1. Mg2CdZnO4 (I-42m): Boltzmann equation in r2SCAN wave-like tunneling fraction of the lattice thermal conductivity at 300 K from the Boltzmann transport equation with r2SCAN 1.14 %, ratio of maximum to minimum directional lattice thermal conductivity at 300 K from the Boltzmann transport equation with the r2SCAN functional 1.77, smallest principal value of the lattice thermal conductivity tensor at 300 K calculated with the r²SCAN functional 14.4 W/m·K, mean fractional phonon linewidth at T = 300 K from r²SCAN Boltzmann transport calculations 0.87 %, direction-averaged lattice contribution to the thermal conductivity at 300 K from Boltzmann transport theory at the r2SCAN level 21.80 W/m·K
2. sulvanite (Cu3VS4): DD-RSH-CAM with spin-orbit coupling calculated band gap 2.64 eV; vs measured: band gap = 1.55 eV (powder, optical spectroscopy)
3. BaNb2O6 (C2221): r2SCANh calculated smallest valence-to-conduction band separation at the same k-point 4.38 eV, bandgap calculated with spin–orbit coupling (SOC) 4.32 eV, calculated density 5.64 g/cc, E_hull (compound itself excluded from the hull) 7 meV/atom; vs measured: band gap = 3.84 eV (powder, diffuse reflectance); BaNb2O6 (phase not stated): density = 5.44 g/cm³
4. CuZn2AlS4 (I-4): r2SCAN meta-GGA average volume per atom 18.9 Å^3/atom
5. B2 NiSi (Pm-3m): anisotropic Eliashberg theory in r2SCAN r2SCAN superconducting critical temperature from the anisotropic Eliashberg equations with any spin–orbit coupling (SOC) correction applied 1.1 K
6. GaTiTaO6 (P42nm): r2SCAN meta-GGA shear modulus G 116 GPa, elastic modulus 298 GPa
7. yttrium disulfide (YS2) (P21/c): HSE06 hybrid DFT net magnetization 0.00 Bohr magnetons per atom
8. Cd2BeTe3 (Cmc21): HSE06 hybrid DFT calculated smallest valence-to-conduction band separation at the same k-point 2.25 eV, bandgap calculated with spin–orbit coupling (SOC) 1.95 eV
9. wurtzstannite copper cadmium germanium sulfide: Boltzmann equation in r2SCAN wave-like tunneling fraction of the lattice thermal conductivity at 300 K from the Boltzmann transport equation with r2SCAN 2.77 %, ratio of maximum to minimum directional lattice thermal conductivity at 300 K from the Boltzmann transport equation with the r2SCAN functional 1.29, smallest principal value of the lattice thermal conductivity tensor at 300 K calculated with the r²SCAN functional 3.78 W/m·K, mean fractional phonon linewidth at T = 300 K from r²SCAN Boltzmann transport calculations 2.71 %, direction-averaged lattice contribution to the thermal conductivity at 300 K from Boltzmann transport theory at the r2SCAN level 4.46 W/m·K
10. Li3Ir (Pnma), (0 3 1)-oriented surface: r2SCAN meta-GGA vacuum work function 2.58 eV
11. zinc-blende BeSe (F-43m): HSE06 hybrid DFT calculated band gap 3.50 eV; vs measured: band gap = 4.3 eV (adamantine, 300 K)
12. Ta5Mn3 (P-4m2): r2SCAN meta-GGA formation energy from the elements 0.04 eV atom⁻¹
13. Ruddlesden–Popper Ba3Sn2O7, temperature: 300: Boltzmann equation in r2SCAN κl,avg at T = 300 K (r²SCAN) 5.3 W/m·K, minimum principal component of κph(300 K) from the BTE at the r²SCAN level 3.36 W/m·K, ratio of maximum to minimum directional lattice thermal conductivity at 300 K from the Boltzmann transport equation with the r2SCAN functional 1.87, mean fractional phonon linewidth at T = 300 K from r²SCAN Boltzmann transport calculations 2.40 %, wave-like tunneling fraction of the lattice thermal conductivity at 300 K from the Boltzmann transport equation with r2SCAN 5.00 %
14. Ni2Mn3O8 (C2/m): PBEsol, Reuss's bound at 300 K bulk modulus in the Reuss approximation at 300 K calculated with the PBEsol functional 142.3 GPa
15. MgZn3Se4 (P-43m): an optimally tuned hybrid (PBE-based) tuned short-range Hartree–Fock exchange fraction 35.8 %, spread of the Wannier function used for tuning 2.74 Å²
16. YMoC2 (Pnma), (1 0 1)-oriented surface: GGA-PBEsol vacuum work function 2.54 eV
17. EuGdCuO4 (I4mm): r2SCAN+U shear modulus G 70 GPa, elastic modulus 183 GPa
18. CaTa2O6 (Pnma): Boltzmann equation in r2SCAN wave-like tunneling fraction of the lattice thermal conductivity at 300 K from the Boltzmann transport equation with r2SCAN 8.68 %, ratio of maximum to minimum directional lattice thermal conductivity at 300 K from the Boltzmann transport equation with the r2SCAN functional 2.66, minimum principal component of κph(300 K) from the BTE at the r²SCAN level 3.69 W/m·K, mean fractional phonon linewidth at T = 300 K from r²SCAN Boltzmann transport calculations 2.01 %, κl,avg at T = 300 K (r²SCAN) 5.92 W/m·K
19. YInSe3 (Pnma): r2SCAN+rVV10 formation energy from the elements -1.36 eV atom⁻¹
20. CdZnSi2P4 (I-4): an optimally tuned hybrid with spin-orbit coupling calculated band gap 2.21 eV
21. Ni5O8 (R-3m): r2SCAN+U calculated density 5.25 g/cc, E_hull (compound itself excluded from the hull) 59 meV/atom
22. KTiTaO5 (Pnma): r2SCANh, of the electrons alone, at long wavelengths refractive index anisotropy (Δn) 0.236, refractive index n 1.940
23. ScSbS3 (P21/m): r2SCAN+rVV10 calculated density 3.76 g/cc, E_hull (compound itself excluded from the hull) 48 meV/atom, atomization energy per atom 4.47 eV atom⁻¹
24. In7AlP8 (F-43m): derived from AMSET without the carriers' screening of phonons (r2SCAN's bands fitted to HSE06's, with spin-orbit coupling), and from the phonons' Boltzmann equation (r2SCAN+rVV10) peak n-type ZT at 900 K with the lattice thermal conductivity scaled from 300 K 0.11
25. Ti5CuBi3 (P63/mcm): r2SCAN meta-GGA formation energy from the elements -0.22 eV atom⁻¹
26. Sr4Ni3O9 (P321): r2SCAN+U (remark: the magnetic order is undecided) maximum local magnetic moment 1.69 μB, magnetisation μ0M 0.04 T, energy advantage of parallel spin alignment over the best alternative arrangement 0.0 meV per magnetic atom
27. As2OSe2 (P-1): perturbation theory (r2SCAN) high-frequency dielectric constant used as input to AMSET 8.4
28. A15 Mo3Pt (Pm-3n), (3 1 0)-oriented surface: r2SCAN meta-GGA vacuum work function 4.44 eV
29. manganese(II) arsenate (Mn3(AsO4)2) (P21/c): Boltzmann equation in the hybrid HSE06 mean relative phonon linewidth at 300 K (HSE06) 15.5 %
30. K2TiTeS2 (Cmcm): r2SCAN+rVV10 net magnetization 0.00 Bohr magnetons per atom
31. Ba4Cu2O7 (P21/c), temperature: 300: HSE06 hybrid DFT BTE-predicted c-direction phonon thermal conductivity κph at 300 K in HSE06 3.31 W/m·K
32. CuSb3 (R-3m), (10-14)-oriented surface: r2SCAN+rVV10 γ_surf 0.54 J/m2